DFT results

Q: What does HSE06 hybrid DFT give for Ni$_{4}$Cu$_{5}$Al$_{3}$ (space group P3m1)?
A: The calculated energy gap is 0.00 eV.

Q: What does HISS give for Ru$_{7}$Si$_{2}$O$_{12}$ (space group C2/c) (in the unit cell of Fe$_{7}$Si$_{2}$O$_{12}$) (remark: doubtful)?
A: The calculated energy gap is 1.16 eV.

Task: estimate the PBE0-1/3 result for C$_{8}$H$_{6}$Te$_{2}$ (space group P2$_{1}$/c).
Answer: calculated energy gap 4.04 eV

Task: estimate the HSE06+D3(BJ) result for HfZrI$_{4}$Cl$_{2}$ (space group C2) ((001) biaxial strain, ε = +1%).
Answer: calculated energy gap 0.58 eV

As measured, SrNb2O6 (P21/c) has a band gap of 4.18 eV (powder, UV-vis diffuse reflectance absorption edge).
Task: estimate the DD-r2SCANH result for strontium metaniobate (space group P$\bar{3}$1m).
Answer: calculated energy gap 6.27 eV

Q: What does HSE06 hybrid DFT give for AuCu$_{2}$Hg (space group I$\bar{4}$m2)?
A: The calculated energy gap is 0.00 eV.

Q: What does HSE06 hybrid DFT give for LuWO4 (space group Cmmm) (on the lattice of ScWO4)?
A: The calculated energy gap is 0.00 eV.

Q: What does DD-RSH-CAM give for C$_{7}$H$_{5}$Br$_{2}$NO$_{2}$ (space group P$\bar{1}$) (at 1 GPa)?
A: The calculated energy gap is 4.98 eV.

Task: estimate the AM05 result for V$_{2}$Si (space group I4/mcm) (in the unit cell of Ta$_{2}$Si).
Answer: calculated energy gap 0.00 eV

Task: estimate the evGW0@PBEsol result for Ba$_{4}$Zn$_{2}$PNAs$_{2}$ (space group Pm) ((001) biaxial strain, ε = -1%) (remark: doubtful: the step to a band edge, which was taken from another method's bands, may not hold here).
Answer: calculated energy gap 1.04 eV

Task: estimate the HSE06 hybrid DFT result for La$_{3}$Sc$_{2}$In$_{2}$N$_{7}$ (space group I4/mmm) (in the unit cell of Y$_{3}$Sc$_{2}$In$_{2}$N$_{7}$).
Answer: calculated energy gap 0.00 eV

Q: What does LAK give for B$_{5}$P$_{2}$AsSb$_{2}$ (space group P1) (44% unlike-species pairs, P1 ordering)?
A: The calculated energy gap is 1.35 eV.

Task: estimate the DFT (PBEsol) result for NiCo$_{2}$HfO$_{6}$ (space group R3) (under biaxial strain of +2.4% in the (0001) plane, other dimensions fixed) (remark: doubtful).
Answer: calculated energy gap 0.31 eV

Q: What does HSE03 give for BaBF5 (space group Pmn21) (+1.5% biaxial strain in the (001) plane)?
A: The calculated energy gap is 9.43 eV.

Task: estimate the r2SCAN+D3(BJ) result for Ta2MoS5Se (space group Cm) (+4.5% shear strain between [100] and [010]).
Answer: calculated energy gap 0.00 eV

Q: What does AM05 give for Sc5AlB2N8 (space group P3m1) (at 3 GPa)?
A: The calculated energy gap is 1.89 eV.